Computed values

Experimentally, unstrained As2Te3 (C2/m) has a volume of 28.45 Å³/atom (diffraction). When beta-As2Te3 in R-3m (-3% uniaxial strain along [0001]) is calculated with CHGNet 0.3.0+D3(BJ) (machine-learned potential), the volume is 27 Å³ per atom.

As measured, NbInO4 (P2/c) has a volume of 11.96 Å³/atom (diffraction). We ran HSE06 on cubic NbInO4 in F-43m, no. 216 and found that its volume is 29 Å³ per atom.

When tetragonal GaIr2Zr in I4/mmm, no. 139 is calculated with PBEsol, the volume is 16 Å³ per atom.

We ran PBEsol on Mg2SeTe in P3m1 and found that its volume is 30 Å³ per atom.

We ran PET-OMAD-S (machine-learned potential) on tetragonal B4CO4 in I-4, no. 82 (pressure: 5 GPa) and found that its volume is 7 Å³ per atom.

When LiMgBi in R-3m is calculated with r²SCAN, the volume is 26 Å³ per atom.

When orthorhombic PtIr2Zr in Cmmm, no. 65 is calculated with SCAN+rVV10, the volume is 15 Å³ per atom.

When trigonal Mg3CuNi2 in P-3m1, no. 164 is calculated with PET-OMat-S (machine-learned potential), the volume is 14 Å³ per atom.

When rhombohedral InAuSe2 in R3m, no. 160 is calculated with PET-MAD-S 1.6 (machine-learned potential), the volume is 23 Å³ per atom.

We ran LDA on hexagonal GaV2C in P63/mmc, no. 194 (uniaxially strained by +1.2% along [11-20]) and found that its volume is 11 Å³ per atom.

When Be2CdHgS4 in I-4 is calculated with HSE06, the volume is 19 Å³ per atom.

When Ga3AlP3N in Pmm2 is calculated with PBEsol, the volume is 17 Å³ per atom.